DFT results

crystal; symmetry; case; theory; remark; highest-frequency Γ mode without LO–TO splitting [cm-1]; measured
Sc₃Ir₂In₃; P6̄2m; -; SevenNet-l3i5 (machine-learned potential); without LO-TO splitting; 211; -
Nb₂VW; Fm3̄m; -; DFT (PBEsol); without LO-TO splitting; 252; -
In2Si2O7; C2/m; +2% uniaxial strain along [001], other dimensions held; DFT (r2SCAN); without LO-TO splitting; 1134; unstrained In2Si2O7 (C2/m): highest zone-centre phonon = 1175 cm⁻¹ (infrared spectroscopy)
Sr₃Sc₂O₅Se; P4/mmm; at the lattice parameters of Sr₃Sc₂O₅Te; N12; without LO-TO splitting; 709; -
MgScPt; Cmcm; -4.5% equibiaxial strain in (001), other strain components zero; DFT (PBEsol); without LO-TO splitting; 406; -
MnZn₂CoSe₄; P4̄2m; [001] axis strained uniaxially by -0.75%; hybrid DFT (HSE06); without LO-TO splitting; 262; -
Ni₅SiAs; P4/mmm; [001] axis strained uniaxially by -0.5%; PET-OMat-S (machine-learned potential); without LO-TO splitting; 316; -
In2Al5P3As4; R3m; -3% uniaxial strain along [0001]; DFT (r2SCAN); without LO-TO splitting; 471; -
RbMg₄Sb₃; P4/mmm; pressurized to 8 GPa; vdW-DF2; without LO-TO splitting; 304; -
Lu₃ScS₈; P1; at the lattice parameters of YLu₃S₈; DFT (r2SCAN); without LO-TO splitting; 510; -
YSc₄GaN₆; P3̄m1; -; DFT (PBEsol); without LO-TO splitting; 636; -
Rh2O3(II)-type indium oxide; -; biaxially strained by -3% in the (010) plane; hybrid DFT (HSE06); without LO-TO splitting; 661; In2O3 (Ia-3): highest zone-centre phonon = 636 cm⁻¹ (at 10 K, by Raman spectroscopy, on a single crystal)
ZnRuAs; P6̄2m; -; DFT (PBEsol); without LO-TO splitting; 284; -
Cd₃Zn₂Se₂Te₃; R3m; biaxially strained by +1.5% in the (0001) plane; PET-OMat-S (machine-learned potential); without LO-TO splitting; 203; -
rock-salt titanium nitride; Fm3̄m; +2% equibiaxial strain in (111), other strain components zero; DFT (r2SCAN); without LO-TO splitting; 485; -
La2Ni8PtSi; Immm; -; DFT (r2SCAN); without LO-TO splitting; 356; -
Mg₂AuNi; P4/mmm; -; DFT (PBEsol); without LO-TO splitting; 318; -
orthorhombic chromium monoboride; -; [001], [010] shear strain component = +0.75%; DFT (r2SCAN); without LO-TO splitting; 836; -
ordered ZnGa₀.₅Al₀.₅; C2/m; pressurized to 4 GPa; hybrid DFT (HSE06); without LO-TO splitting; 272; -
In₆P₃As₂Sb; P3m1; -; DFT (PBEsol); without LO-TO splitting; 317; -
Pd₂In₃; P3̄m1; -; optB88-vdW; without LO-TO splitting; 169; -
Ag₃In₂Ge; P6/mmm; -; MACE-MPA-0 (machine-learned potential); without LO-TO splitting; 183; -
HgO; P3221; +0.8% uniaxial strain along [0001]; r2SCAN+D3(BJ); without LO-TO splitting; 595; -
gallium(III) sulfide (Ga₂S₃); C2/m; -; r2SCAN+D3(BJ); without LO-TO splitting; 416; Ga2S3 (Cc): highest zone-centre phonon = 411 cm⁻¹ (powder, infrared spectroscopy)
In₃AlP₂As₂; P3m1; [11̄00] axis strained uniaxially by -3%; CHGNet 0.3.0 (machine-learned potential); without LO-TO splitting; 250; -
InGa₄P₃As₂; R3m; -; GFN1-xTB (tight binding); without LO-TO splitting; 363; -
ZrPd₂In; P6₃/mmc; -; PET-OMAD-S (machine-learned potential); without LO-TO splitting; 203; -
SrW₂O₆; C2/m; biaxially strained by -1% in the (001) plane; HISS+SOC; without LO-TO splitting; 827; -
Rh₂ZnIn; P4/mmm; +2% equibiaxial strain in (110), other strain components zero; DFT (r2SCAN); without LO-TO splitting; 193; -
Bi₃SbSe₂Te₄; R3m; [11̄00] axis strained uniaxially by +1.5%; rVV10; without LO-TO splitting; 157; -
Mg2PtAg; P4/mmm; -; DFT (r2SCAN); without LO-TO splitting; 287; -
W₂AuPd₃; Pmm2; [001] axis strained uniaxially by +2.4%; hybrid DFT (HSE06); without LO-TO splitting; 214; -